Calculated properties

r2SCANh predicts that Mn2TiO4 (P4322) has an E_g (r2SCANh) of 2.29 eV and a minimum direct gap minus fundamental gap from r2SCANh of 0.09 eV.
r2SCANh predicts that FeV₂O₆ (C2/c) has an E_g (r2SCANh) of 1.22 eV and a minimum direct gap minus fundamental gap from r2SCANh of 0.08 eV.
r2SCANh gives K2V3O8 (P4bm) an E_g (r2SCANh) of 2.38 eV and a minimum direct gap minus fundamental gap from r2SCANh of 0.00 eV. When it is measured, the optical gap is 0.5 eV (in the basal plane, ab-plane reflectance with Kramers-Kronig analysis).
r2SCANh gives Fe₁₁O₁₂ (P1̄) an E_g (r2SCANh) of 1.17 eV.
r2SCANh gives Mg₈V₅O₁₆ (P1) an E_g (r2SCANh) of 1.38 eV and a minimum direct gap minus fundamental gap from r2SCANh of 0.00 eV.
r2SCANh gives Mn₅O₈ (C2/m) an E_g (r2SCANh) of 2.08 eV and a minimum direct gap minus fundamental gap from r2SCANh of 0.02 eV.